Simulation summary

Compound & Space group & System & measured & Method & Cell volume per atom [A^3/atom] \\
\hline
Al$_2$GaSc$_2$N$_5$ & No. 160 & - & - & PET-OMAD-S (machine-learned potential) & 12.1 \\
Pb5Zr3Ti2O15 & R3m & - & - & GGA-PBE & 14.2 \\
AlB$_7$N$_8$ & No. 42 & under 0.5 GPa pressure & - & PBE+D3(BJ) & 9.3 \\
Ga$_2$InAs$_2$P & No. 156 & - & - & PBEsol+D3(BJ) & 23.1 \\
SrPbTiSnO6 & Pmmm & at 2.5 GPa & - & PET-MAD-S 1.6 (machine-learned potential) & 12.6 \\
RuPt$_3$Ti$_4$Si$_8$ & No. 6 & - & - & r²SCAN & 15.5 \\
GeSiO$_4$ & No. 5 & (010) in-plane biaxial strain of +1% & - & MACE-MPA-0 (machine-learned potential) & 16.8 \\
Bi & No. 225 & - & Bi (R-3m): volume 34.99 Å³/atom (4 K, diffraction) & PET-OMat-S (machine-learned potential) & 31.2 \\